Q: What does r2SCAN meta-GGA give for CsMnOSe [P4/nmm] (remark: not the ground state)?
A: The volume per atom is 25.5 Å^3/atom.

Task: estimate the DFT (PBEsol) result for Ga2LaZn4 [Cmmm] (pressurized to 5 GPa).
Answer: volume per atom 16.6 Å^3/atom

Task: estimate the PET-OMat-S (machine-learned potential) result for L10 CoPt [P4/mmm].
Answer: volume per atom 13.5 Å^3/atom
Experimentally, CoPt (P4/mmm) has a volume of 13.34 Å³/atom (diffraction).

Q: What does r2SCAN meta-GGA give for BiH2LuO2S2 [Pm]?
A: The volume per atom is 16.0 Å^3/atom.

Task: estimate the DFT (PBEsol) result for Al2Co3Ta [P4/mmm].
Answer: volume per atom 12.0 Å^3/atom

Q: What does GFN1-xTB (tight binding) give for PSe5Zr4 [C2/m]?
A: The volume per atom is 23.7 Å^3/atom.

Task: estimate the PET-OMat-S (machine-learned potential) result for Hf3NiPt2Si3 [Imm2].
Answer: volume per atom 17.9 Å^3/atom

Task: estimate the PET-MAD-S 1.6 (machine-learned potential) result for BaSrAg2Au2Sn2Se8 [P2] (-1% biaxial strain in the (001) plane).
Answer: volume per atom 28.0 Å^3/atom

Q: What does DFT-LDA give for Co5FeLi2 [I4/mmm]?
A: The volume per atom is 10.2 Å^3/atom.

Task: estimate the DFT-LDA result for CrCsH6MgRb [P3m1] (non-spin-polarized).
Answer: volume per atom 15.4 Å^3/atom

Task: estimate the r2SCAN meta-GGA result for In4NP2Sb [Pmm2].
Answer: volume per atom 24.8 Å^3/atom

Q: What does AM05 give for MgP2Tl2 [P6_3/mmc]?
A: The volume per atom is 24.4 Å^3/atom.